First-principles data

PET-OMAD-S (machine-learned potential) predicts that orthorhombic Cu2GaAlO4 in No. 51 has a cell volume per atom of 10.4 Å3/atom.
HSE06 hybrid DFT predicts that hexagonal Hf5Zn in No. 189 has a formation energy from the elements of 0.03 eV per atom.
DFT (PBEsol) predicts that WN in P63/mmc has a ρ_0λ within the basal plane of 4.950 10⁻¹⁶ Ω m², an out-of-plane (c-axis) ρλ product of 8.792 10⁻¹⁶ Ω m² and a total-energy difference E − E_Cm of 130.9 meV/atom.
SCAN gives trigonal SnGe in No. 164 a cell volume per atom of 28.6 Å3/atom.
OFR2 gives hexagonal Pt3Rh in No. 194 a theoretical band-gap energy of 0.00 eV.
r2SCAN meta-GGA gives CuGePTe in R3m a D_calc of 5.295 g/cm^3, an avg. NN distance r_NN of 2.345 angstrom, a cell parameter a of 4.013 angstrom, a c of 19.88 angstrom and a Te-site bond length averaged over the 4 nearest neighbours of 2.528 angstrom.
optB86b-vdW gives tetragonal Zr2Ti3WC6 in No. 123 (remark: doubtful: it includes the strain energy of another functional's geometry) a formation energy from the elements of -0.75 eV per atom.
SevenNet-0 (machine-learned potential) predicts that orthorhombic TiTaNb6 in No. 38 has a minimum optical phonon frequency ω_min at the Γ point (imaginary modes negative) of 71.01 cm-1.
r2SCAN meta-GGA predicts that triclinic MgGaAlSeS2Te in No. 1 (remark: without LO-TO splitting) has a highest Γ-point phonon frequency of 432 cm-1.
PET-MAD-S 1.6 (machine-learned potential) predicts that hexagonal Mo4B2SnGe in No. 187 has a minimum optical phonon frequency ω_min at the Γ point (imaginary modes negative) of 88.82 cm-1.
DFT (PBEsol) gives Ta2VPd9 in P-3m1 a cell volume per atom of 14.8 Å3/atom.
DFT-LDA predicts that monoclinic CoAsO4 in No. 12 has a cell volume per atom of 9.8 Å3/atom.
DFT (PBEsol) predicts that triclinic AlPOTe2Se in No. 1 has a formation energy from the elements of -0.64 eV per atom.
M06-SX gives rhombohedral Sr2RuGa in No. 160 (+0.75% (0001) biaxial strain) a theoretical band-gap energy of 0.00 eV.
DFT-LDA predicts that monoclinic MgP2O6 in No. 12 (in the MgAs2O6 lattice) has a theoretical smallest valence-to-conduction band gap at the same k-point of 4.567 eV.
evGW0@r2SCAN gives orthorhombic LiO2Cl in No. 63 (pressure: 1 GPa) a theoretical band-gap energy of 6.90 eV.
HSE06 hybrid DFT gives stannite Cu2CdSiTe4 in No. 121 (+1% (001) biaxial strain) (remark: without LO-TO splitting) a highest Γ-point phonon frequency of 363 cm-1.
r2SCAN meta-GGA predicts that rhombohedral Li2CdSnBr6 in No. 146 (remark: without LO-TO splitting) has a highest Γ-point phonon frequency of 228 cm-1.
optB88-vdW predicts that trigonal Al2AuCu9 in No. 164 (remark: doubtful: it includes the strain energy of another functional's geometry) has an alloy formation enthalpy from the Pm-3m parent compounds AuCu3 and AlCu3 of 12.38 meV/atom.
rVV10 gives monoclinic Zr4Te4SSe3 in No. 8 a formation energy from the elements of -1.11 eV per atom.
Experiment gives unstrained FeCo2Ge (Fm-3m) a saturation moment per atom of 1.525 μB (polycrystal, magnetometry). LAK predicts that Heusler FeCo2Ge in Fm-3m (+2.4% uniaxial strain along [110]) has a net magnetic moment μ of 1.50 μB per atom.
r2SCAN meta-GGA predicts that rhombohedral Cu2AgB in No. 160 has a formation energy from the elements of 0.44 eV per atom.
MACE-MPA-0 (machine-learned potential) gives LaGa4 in I4/mmm a bulk modulus of 60 GPa.
HSE06 hybrid DFT predicts that tetragonal HfRhPtAl in No. 119 has a theoretical band-gap energy of 0.00 eV.